{"compound": "CeSb5", "space_group": "C2/m", "method": "r2SCAN meta-GGA", "volume per atom [Å³ per atom]": 29}
{"compound": "Cu4Ag3Sn3", "space_group": "P3m1", "method": "r2SCAN meta-GGA", "volume per atom [Å³ per atom]": 19}
{"compound": "tetragonal Bi₂CoLa₄", "space_group": "I4/mmm, no. 139", "method": "GGA-PBEsol", "volume per atom [Å³ per atom]": 31}
{"compound": "Au2CoGeS4", "space_group": "Pmn21", "method": "GGA-PBEsol", "remark": "not the ground state", "volume per atom [Å³ per atom]": 19}
{"compound": "orthorhombic C₅H₇F₂N₅", "space_group": "Pnma, no. 62", "method": "r²SCAN+D3(BJ)", "volume per atom [Å³ per atom]": 9}
{"compound": "IrAgCuAl5", "space_group": "P3m1", "method": "OFR2", "volume per atom [Å³ per atom]": 15}
{"compound": "tetragonal Pb₇Ir₂Ca", "space_group": "I4/mmm, no. 139", "method": "HSE12s", "volume per atom [Å³ per atom]": 26}
{"compound": "hexagonal AlRuHf₄C₂", "space_group": "P6̄m2, no. 187", "method": "r2SCAN meta-GGA", "remark": "doubtful", "volume per atom [Å³ per atom]": 16}
{"compound": "Ir5Ni3", "space_group": "Cmmm", "method": "GGA-PBEsol", "volume per atom [Å³ per atom]": 13}
{"compound": "Sn3SeTe2", "space_group": "C2/c", "method": "MACE-MPA-0 (machine-learned potential)", "volume per atom [Å³ per atom]": 31}
{"compound": "tetragonal SnHgCuLiTe₄", "space_group": "I4̄, no. 82", "method": "SevenNet-0 (machine-learned potential)", "volume per atom [Å³ per atom]": 32}
{"compound": "orthorhombic TiCu₂Se₂Te", "space_group": "Imm2, no. 44", "system": "+3% biaxial strain in the (001) plane", "method": "r2SCAN meta-GGA", "volume per atom [Å³ per atom]": 24}
{"compound": "monoclinic C₂H₁₂N₁₂O₄", "space_group": "C2/c, no. 15", "system": "at 2 GPa", "method": "rVV10", "volume per atom [Å³ per atom]": 9, "experimental value": "C2H12N12O4 (C2/c) at ambient pressure: volume = 9.21 Å³/atom (173 K, diffraction)"}
{"compound": "trigonal Tl₂PdF₆", "space_group": "P3̄m1, no. 164", "method": "DFT-LDA", "volume per atom [Å³ per atom]": 14}
{"compound": "Pt2Ti3Si4", "space_group": "P3m1", "method": "r2SCAN meta-GGA", "volume per atom [Å³ per atom]": 17}
{"compound": "CuAuBi2Te6", "space_group": "Cm", "system": "+1.6% uniaxial strain along [001]", "method": "r2SCAN meta-GGA", "volume per atom [Å³ per atom]": 34}
{"compound": "cubic RhLuLiSb", "space_group": "F4̄3m, no. 216", "method": "SevenNet-0 (machine-learned potential)", "volume per atom [Å³ per atom]": 18}
{"compound": "orthorhombic Mg₂PN₃", "space_group": "Cmce, no. 64", "method": "r2SCAN meta-GGA", "volume per atom [Å³ per atom]": 10, "experimental value": "Mg2PN3 (Cmc21): volume = 10.87 Å³/atom (diffraction)"}
{"compound": "tetragonal SnGaCuSe₄", "space_group": "I4̄, no. 82", "system": "-1% biaxial strain in the (001) plane", "method": "HSE06 hybrid DFT", "volume per atom [Å³ per atom]": 25}
{"compound": "rhombohedral Co₃MoSi₄", "space_group": "R3, no. 146", "method": "PET-OMat-S (machine-learned potential)", "volume per atom [Å³ per atom]": 12}
{"compound": "trigonal BiTeF", "space_group": "P3m1, no. 156", "method": "HSE06+D3", "volume per atom [Å³ per atom]": 26}
{"compound": "tetragonal Zn₅NiTi₂", "space_group": "I4/mmm, no. 139", "method": "HISS", "volume per atom [Å³ per atom]": 14}
{"compound": "hcp Ni", "space_group": "P63/mmc", "method": "GGA-PBEsol", "volume per atom [Å³ per atom]": 10, "experimental value": "Ni (Fm-3m): volume = 10.94 Å³/atom (293 K, diffraction)"}
{"compound": "tetragonal NbS₂", "space_group": "I4₁/a, no. 88", "method": "GGA-PBEsol", "volume per atom [Å³ per atom]": 20}
{"compound": "NbAg3Zn2", "space_group": "P4/mmm", "method": "GGA-PBEsol", "volume per atom [Å³ per atom]": 16}
{"compound": "LaCuN3", "space_group": "R-3m", "method": "GGA-PBEsol", "volume per atom [Å³ per atom]": 11}
{"compound": "InAl3BAs5", "space_group": "R3m", "method": "GFN1-xTB (tight binding)", "volume per atom [Å³ per atom]": 21}
{"compound": "tetragonal ZnIr₂Sc₃", "space_group": "P4/mmm, no. 123", "method": "r²SCAN-L", "volume per atom [Å³ per atom]": 17}
{"compound": "C2H6Br5SeTa", "space_group": "Cmc21", "system": "at 2 GPa", "method": "r²SCAN+rVV10+SOC", "volume per atom [Å³ per atom]": 17}
{"compound": "monoclinic Bi₃SbV₄O₁₆", "space_group": "P2, no. 3", "system": "-1.6% biaxial strain in the (100) plane", "method": "GGA-PBEsol", "volume per atom [Å³ per atom]": 13}
{"compound": "orthorhombic ZrPt₆Pd₂", "space_group": "Imm2, no. 44", "method": "PET-MAD-S 1.6 (machine-learned potential)", "volume per atom [Å³ per atom]": 16}
{"compound": "1T-TaTe₂", "space_group": "P3̄m1, no. 164", "method": "r²SCAN+rVV10", "volume per atom [Å³ per atom]": 28, "experimental value": "TaTe2 (C2/m): volume = 26.32 Å³/atom (diffraction)"}